First-principles data

crystal & symmetry & system & observed & theory & remark & work function [eV] \\
\hline
HfVO4 & - & slab cut parallel to the (110) plane, approximately 7 Å in thickness, {100}-oriented in the parent tetragonal frame, selenium in place of the outermost oxygen & - & GGA-PBE & - & 5.45 \\
GeAs (germanium monoarsenide) & I4mm & (100) slab, 5.6 Å thick film & - & WC & - & 4.80 \\
FeNiSi2 & P2_1 & (100) slab, 8.9 Å thick film & - & GGA-PBE & doubtful & 4.56 \\
NiAl (nickel monoaluminide) & - & slab cut parallel to the (110) plane, ca. 12 Å thick, outermost aluminum exchanged for platinum & - & GGA-PBEsol & - & 5.27 \\
ZnAl2 & Immm & (001) surface, 16.9 Å film & - & GGA-PBEsol & - & 4.09 \\
ordered Pt2Ge0.5Si0.5 & C2/m & (100) slab, 13.3 Å thick film & - & LDA & - & 5.30 \\
TaW3 & Fm-3m & (110) surface, 4.5 Å film & - & GGA-PBE & - & 4.65 \\
dhcp La & P63/mmc & (0001) surface, 21.2 Å film & La (P63/mmc): work function = 3.3 eV (value at 0 K) & AM05 & - & 2.31 \\
Pt2Si3 & P6_3/mmc & (0001) slab, 6.0 Å thick film & - & GGA-PBEsol & - & 4.28 \\
NbTi & Cmmm & (100) slab, 8.1 Å thick film & - & GGA-PBEsol & - & 3.55 \\
AuIn & - & (110) film, about 8 Å thick & - & GGA-PBEsol & - & 4.48 \\
Si2C (disilicon carbide) & C222_1 & (010) slab, 3.7 Å thick film & - & r²SCAN & doubtful & 4.63 \\
NaGa4 & - & (100) film, about 8 Å thick, with Al for the outermost Ga & - & r²SCAN & - & 3.87 \\
BiSb (bismuth antimonide) & P2_1/m & (010) slab, 9.0 Å thick film & - & GGA-PBE & - & 4.11 \\
TaWMo & - & (010) film, about 14 Å thick (on the ordered crystal's own axes), with Ru for the outermost Mo & - & GGA-PBE & - & 4.45 \\
γ-TiCu & - & (001) slab, 5.8 Å thick film & - & r²SCAN & - & 4.20 \\
V2N & I41/amd & (110) surface, 4.2 Å film & - & GGA-PBEsol & - & 3.76 \\
ScIn2GaN4 & R-3m & (11-20) slab, 8.0 Å thick film & - & LDA & - & 4.68 \\
quaternary Heusler VFeCoAl & - & (110) slab, 4.0 Å thick film & - & AM05 & - & 4.42 \\
Co3Ru & P6_3/mmc & (0001) slab, 8.0 Å thick film & - & GGA-PBE & - & 5.06 \\
Pd (palladium) & Fm-3m & (111) slab, 9.0 Å thick film & work function = 5.9 eV ((111) face) & GGA-PBE & - & 5.29 \\
SnSb (tin antimonide) & I-4m2 & (100) slab, 11.9 Å thick film & - & r²SCAN & - & 4.28 \\
rock-salt lanthanum monoselenide & - & (001) slab, 9.2 Å thick film & - & PBE+SOC & - & 2.40 \\
MnPt3 & - & (111) film, about 9 Å thick & - & GGA-PBE & - & 5.20 \\